Calculated properties

1. ZnCdIn<sub>4</sub>Se<sub>8</sub> (#5): mBJ calculated energy gap 2.0 eV
2. Sc3InAlN5 (Imm2), +1.5% biaxial strain in the (001) plane: PBE calculated energy gap 1.1 eV
3. Li<sub>6</sub>SnWS<sub>8</sub> (#111), on the lattice of Li6GeWS8: HSE06 (remark: doubtful: the step to a band edge, which was taken from another method's bands, may not hold here) calculated energy gap 0.7 eV
4. ZrO<sub>2</sub> (#137): PW91 calculated energy gap 4.0 eV [observed: band gap 5.8 eV (tetragonal)]
5. AlIn2N3 (Cc): r²SCAN calculated energy gap 1.1 eV
6. CaPbZr<sub>2</sub>O<sub>6</sub> (#25): HSE06 calculated energy gap 4.6 eV
7. tausonite (SrTiO<sub>3</sub>), +2.4% uniaxial strain along [111], other dimensions held: GW (G₀W₀@PBEsol) calculated energy gap 3.3 eV [observed: unstrained SrTiO3 (Pm-3m): band gap 3.2 eV (powder, photoelectrochemical photocurrent spectrum)]
8. cryolite-type Na<sub>3</sub>LuF<sub>6</sub>: r²SCAN calculated energy gap 6.4 eV
9. AuAsO<sub>2</sub> (#166): PBEsol calculated energy gap 0.2 eV
10. GeSb2S2Te2 (R3m), at 6 GPa: LDA (VWN) calculated energy gap 0.0 eV
11. Sn<sub>3</sub>Sb (#47): AM05 calculated energy gap 0.0 eV
12. GeSi<sub>5</sub> (#51), -2.4% uniaxial strain along [010]: HSE06@PBE (remark: doubtful: the k-points may have missed a band edge, or a crossing of bands) calculated energy gap 0.9 eV